Simulation summary

Task: estimate the DFT-PBE result for the (010) surface of Pb2SnS2Se (Cm) (6.4 Å film).
Answer: electron affinity 3.85 eV

Q: What does SevenNet-l3i5 (machine-learned potential) give for the (11-20) surface of ZnSiN2 (P3m1) (4.6 Å film)?
A: The surface energy is 1.25 J/m².

Q: What does PBE+D4 give for the (11-20) surface of LiInAsCl (R3m) (6.3 Å film)?
A: The electron affinity is 3.93 eV.

Task: estimate the r2SCAN+D3(BJ) result for Pt6SeS5Te6 (P31m).
Answer: density of states within about 0.4 eV of the Fermi level 0.358 states/eV per atom and energy of mixing from PtSTe and PtSeTe in the P-3m1 structure 0.594 meV/atom

Task: estimate the rev-vdW-DF2 result for Ni2SbPS6 (P31m).
Answer: largest spin moment on one atom 0.552 μB

Q: What does SCAN give for GeSb2Te4 (R3m)?
A: The calculated band gap is 0.22 eV.

Q: What does DFT-PBEsol give for the (11-20) surface of Sn2CGe (P3m1) (7.9 Å film)?
A: The electron affinity is 4.09 eV.

Q: What does DFT-PBE give for the MnVN2 (11-20) surface (R-3m) (7.2 Å slab)?
A: The surface energy is 1.46 J/m².

Q: What does HSE03 give for a sheet of ZrSn2S6?
A: The ionization energy is 7.17 eV.

Task: estimate the DFT (LDA) result for trigonal Te (P3121).
Answer: volume 31.4 Å³ per atom
As measured, Te (P3121) has a volume of 34.00 Å³/atom (diffraction).

Q: What does PBE+D3(BJ) give for a two-dimensional (2D) nanosheet of BiSbTe3 (P2/m) (layer count 1)?
A: The cleavage energy is 0.45 J/m².

Q: What does DFT-PBEsol give for AgInTeSe (Pmm2)?
A: The density is 5.932 g/cm³, the mean distance to the nearest neighbour is 2.647 Å, the mean distance from Te to its 4 nearest neighbours is 2.764 Å and the mean distance from Se to its 4 nearest neighbours is 2.626 Å.

Task: estimate the hybrid DFT (HSE06) result for the CdInAlO4 (11-20) surface (R3m) (8.4 Å slab).
Answer: calculated smallest direct gap 2.541 eV

Task: estimate the PET-OMat-S (machine-learned potential) result for In2CS (R3m) (remark: without LO-TO splitting).
Answer: highest zone-center phonon 508 cm⁻¹

Q: What does DFT-PBEsol give for the Ti2CoAuGe2 (100) surface (Pmn21) (3.8 Å slab)?
A: The ionization energy is 4.57 eV.

Q: What does rev-vdW-DF2 give for Sn3GeSe4 (Cm)?
A: The lattice constant a is 7.405 Å, the lattice constant b is 7.361 Å, the lattice constant c is 8.090 Å, the density is 5.698 g/cm³, the mean distance to the nearest neighbour is 2.753 Å and the β of the conventional cell is 100.2 °.

Q: What does optB88-vdW give for a two-dimensional (2D) nanosheet of Ga2SeS (P3m1) (3-layer-thick film) (remark: doubtful)?
A: The ionization energy is 5.39 eV.

Q: What does PET-OMAD-S (machine-learned potential) give for ZnSiAsBi (R3m)?
A: The bulk modulus is 49 GPa.

Task: estimate the RPBE result for antifluorite K2ReCl6 (Fm-3m) (remark: not the ground state).
Answer: magnetic moment 0.33 μB per atom

Task: estimate the PET-OMat-S (machine-learned potential) result for the B2 NiMn (110) surface (Pm-3m) (8.1 Å slab).
Answer: surface energy 1.80 J/m²

Task: estimate the SevenNet-0 (machine-learned potential) result for V_Cl (q = 0) (4-fold site) in diaboleite (H4Pb2CuO4Cl2) (26-atom cell, μ_i = μ_i(pure element)).
Answer: formation energy 2.21 eV

Q: What does DFT-PBEsol give for the B2 CsCl (110) surface (17.2 Å slab)?
A: The surface energy is 0.17 J/m².

Task: estimate the DFT-PBE result for zinc-blende CdS.
Answer: bulk modulus 63 GPa
In the lab, CdS (P63mc) shows a bulk modulus of 62 GPa.

Q: What does PET-MAD-S 1.6 (machine-learned potential) give for ZnCdC2O6 (R-3)?
A: The volume is 10.3 Å³ per atom.

Q: What does DFT-PBEsol give for the YInN2 (110) surface (P4/mmm) (9.6 Å slab)?
A: The work function is 3.81 eV.

Q: What does SevenNet-0 (machine-learned potential) give for the face-centered cubic Cu (111) surface (16.8 Å slab)?
A: The surface energy is 1.29 J/m².
Experiment gives Cu (Fm-3m) a mean surface energy of 1.67 J/m² (near melting point).

Q: What does DFT-PBE give for Y2AgAuTi4O12 (Pm) (remark: doubtful: it includes the strain energy of another functional's geometry)?
A: The formation energy is -2.60 eV per atom.

Q: What does DFT (r2SCAN) give for Se substituting for P (site 2 of 2) in B5P3As2 (Imm2) (1 in 9)?
A: The lattice constant a is 3.300 Å, the lattice constant b is 16.41 Å, the lattice constant c is 4.651 Å, the mean distance from the doped site to its 4 nearest neighbours is 2.122 Å and the change in volume per atom is 1.316 %.

Task: estimate the PET-OMat-S (machine-learned potential) result for NaLiTaNbS6 (R3).
Answer: elastic Debye temperature 238.8 K

Q: What does DFT-PBE give for HfZrGe2O8 (Pm)?
A: The calculated band gap is 3.97 eV.

Q: What does DFT-PBEsol give for Cd2Al5 (I4/mmm)?
A: The density of states within about 0.4 eV of the Fermi level is 0.385 states/eV per atom.

Task: estimate the DFT (r2SCAN) result for a two-dimensional (2D) nanosheet of GeAs.
Answer: lattice constant a 3.770 Å, lattice constant b 21.91 Å, mean distance to the nearest neighbour 2.446 Å, height between the outermost atoms 5.018 Å and mean distance from Ge to its 4 nearest neighbours 2.455 Å